Simulation summary

PBEsol gives Cd₂Zn₅S₇ (No. 160) a volume of 20.7 Å³/atom.

SevenNet-l3i5 (machine-learned potential) predicts that Ti₆CoAu (No. 139) (remark: doubtful: it relaxed to a cell whose proportions differ from the given one's by over 8%) has a lowest optical phonon at the zone centre (negative if imaginary) of 47.31 cm⁻¹.

TM predicts that Y₃PbC (No. 221) (biaxially strained by +0.8% in the (110) plane) has a volume of 23.6 Å³/atom.

In the lab, CrB2 (P6/mmm) shows a C44 of 143.1 GPa (single crystal, 300 K, rectangular parallelepiped resonance), a Poisson's ratio of 0.206 (single crystal, 300 K, rectangular parallelepiped resonance) and a Debye temperature of 570 K (calorimetric, low temperature, acoustic modes only convention, low-temperature heat capacity). SevenNet-0 (machine-learned potential) gives AlB2-type chromium diboride an elastic constant C44 of 22.13 GPa, a Poisson's ratio (Hill average) of 0.432, a longitudinal speed of sound in a polycrystal of 8.108 km/s, a transverse speed of sound in a polycrystal of 2.806 km/s and an elastic Debye temperature of 481.6 K.

r²SCAN predicts that Ag4SiGeS6 (P1) (+2% uniaxial strain along [100], other dimensions held) has a mean distance to the nearest neighbour of 2.276 Å, a shortest distance from S to its first shell of neighbours of 2.083 Å and a longest distance from S to its first shell of neighbours of 2.664 Å.

PBEsol predicts that Zr₂PdLi₃Al₂ (No. 156) has a volume of 16.5 Å³/atom.

B3PW91 gives TlMnF₃ (thallium manganese fluoride) (No. 221) (-1% axial strain in the [001] direction) a calculated band gap of 4.43 eV.

TM predicts that SrMg6Al2 (P4/mmm) (+1.5% biaxial strain in the (001) plane) has a volume of 23.8 Å³/atom.